When ZrW<sub>2</sub>TiSi<sub>4</sub> (zirconium tungsten titanium silicide) (Pmm2, #25) (at a pressure of 8 GPa) is calculated with DFT (r2SCAN), the volume is 14.9 Å³ per atom.

When TaNbCN (R3m, #160) (+2% (0001) biaxial strain) is calculated with MACE-MPA-0 (machine-learned potential), the volume is 11.4 Å³ per atom.

We ran DFT (r2SCAN) on Nb<sub>5</sub>N<sub>6</sub> (niobium nitride) (P6<sub>3</sub>/mcm, #193) (+1% (11-20) biaxial strain) and found that its volume is 11.3 Å³ per atom. As measured, unstrained Nb5N6 (P63/mcm) has a volume of 11.02 Å³/atom (diffraction).

When YBa2Cu3O7 (Pmmm) (+2% uniaxial strain along [100]) is calculated with MACE-MPA-0 (machine-learned potential), the volume is 13.8 Å³ per atom. Experiment gives unstrained YBa2Cu3O7 (Pmmm) a volume of 13.28 Å³/atom (diffraction).

We ran DFT-PBE on MoCrSn4 (P6222) and found that its volume is 20.6 Å³ per atom.

When intermetallic CdZn<sub>3</sub> (Pmm2, #25) (-1.6% uniaxial deformation along [010]) is calculated with DFT-PBE, the volume is 17.2 Å³ per atom.

We ran DFT-PBEsol on Au<sub>2</sub>PbP<sub>2</sub> (gold lead phosphide) (Cmcm, #63) (+0.75% (001) biaxial strain) and found that its volume is 20.8 Å³ per atom. In experiments on unstrained Au2PbP2 (Cmcm), the volume is 20.64 Å³/atom (diffraction).

When BaPbTi<sub>2</sub>O<sub>6</sub> (barium lead titanium oxide) (P4/mmm, #123) (+1% (110) biaxial strain) is calculated with DFT-PBEsol, the volume is 12.5 Å³ per atom.

When Cd3ZnSe4 (Cm) (+1% biaxial strain in the (010) plane) is calculated with SevenNet-0 (machine-learned potential), the volume is 28.6 Å³ per atom.

When intermetallic Co<sub>2</sub>PdPtCu<sub>4</sub> (P4mm, #99) (+0.75% (001) biaxial strain) is calculated with EAM (force field), the volume is 12.4 Å³ per atom.

When Hf2Ag (I4/mmm) is calculated with DFT-PBEsol (remark: doubtful), the volume is 20.0 Å³ per atom.

We ran GFN1-xTB (tight binding) on SnBi<sub>2</sub>Te<sub>4</sub> (tin bismuth telluride) (I-4m2, #119) (at a pressure of 4 GPa) and found that its volume is 28.9 Å³ per atom.

We ran DFT (LDA) on In<sub>2</sub>NP (R-3m, #166) and found that its volume is 16.1 Å³ per atom.

We ran DFT-PBEsol on KLaZr<sub>2</sub>O<sub>6</sub> (potassium lanthanum zirconium oxide) (I-42m, #121) (+1.2% (001) biaxial strain) and found that its volume is 13.9 Å³ per atom.

When intermetallic PtAgCuAl (Pmmm, #47) (at a pressure of 9 GPa) is calculated with DFT-PBE, the volume is 14.1 Å³ per atom.

We ran DFT-PBE on Pr2TiAlO6 (#148) (+1% strain applied along the [0001] axis) and found that its volume is 11.6 Å³ per atom.